crystal	symmetry	case	theory	theoretical band gap [eV]	experiment
SSeW	-	nanosheet	HSEsol	2.22	-
O3PbRb2	Cmc21, orthorhombic	under biaxial strain of -3% in the (001) plane, other dimensions fixed	mBJ	2.68	-
SnGeSeS3	P1	-1% uniaxial strain along [001]	r²SCANh	2.81	-
rock-salt caesium chloride	Fm-3m, cubic	+2% [110] uniaxial strain	HSE06	6.24	unstrained CsCl (Pm-3m): band gap 8.3 eV
Li2O6SbV	R-3, rhombohedral	-	r²SCAN+rVV10	2.00	-
LaBO3	Pnma	at 3 GPa	r²SCAN	5.53	-
ordered Cd0.75Hg0.25S	P3m1, trigonal	-1% [11-20] uniaxial strain	PBE0@PBE	2.15	-
Mg2AsI	R3m	-3% uniaxial strain along [11-20]	PBE+D3(BJ)	0.64	-
ordered Hf0.5Zr0.5S2	-	nanosheet, biaxial strain ε∥ = +3%	GGA-PBEsol	1.40	-
Ca2O6SnTi	I4/m, tetragonal	at a pressure of 8 GPa	GGA-PBE	3.40	-
BaO6SrZr2	Pmm2, orthorhombic	under biaxial strain of +1.5% in the (001) plane, other dimensions fixed	HSEsol	4.56	-
Bi3SbSTe5	P1	-	HSE06@PBE	0.60	-
magnesium germanium nitride	P3m1, trigonal	applied [1-100]–[0001] shear of +4.5%	HSE06	1.43	MgGeN2 (Pna21): band gap 4.28 eV (film, optical transmittance)
silicon(IV) oxide	I4/mmm, tetragonal	under biaxial strain of +1.5% in the (001) plane, other dimensions fixed	HSE06@PBE	7.11	unstrained SiO2 (phase not stated): band gap 9.0 eV (indirect)
AlGaS6Sc2	R3, rhombohedral	-	GGA-PBEsol	1.42	-
AlGaN4Sc2	P3m1, trigonal	(0001) biaxial strain, ε = -3%	GW (G₀W₀@PBEsol)	4.17	-
ordered In0.5Ga0.5S	-	nanosheet	WC	2.20	-
IrPt3Si4	Pm, monoclinic	(001) biaxial strain, ε = -2.25%	GGA-PBE	0.00	-
BaCdSb2	I4/mmm, tetragonal	-	RPBE	0.00	-
SSeZr	P63mc, hexagonal	using the MoSSe cell parameters	HSE06+D3(BJ)	0.00	SSeZr (P-3m1): band gap 1.46 eV (single crystal, n-type, approximate)
TaP	I41md	+3.38% shear strain between [100] and [001]	r²SCAN	0.00	unstrained TaP (I41md): band gap 0 eV (metallic, no gap)
Al7CoTi4	Imm2, orthorhombic	(001) biaxial strain, ε = -3%	AM05	0.00	-
Ca3NF3	Pm-3m	-	HSE06@PBE	3.44	-
lanthanum(III) fluoride	Pnma, orthorhombic	-	HSE06@PBE	10.29	LaF3 (P-3c1): band gap 11.2 eV (at an unstated temperature)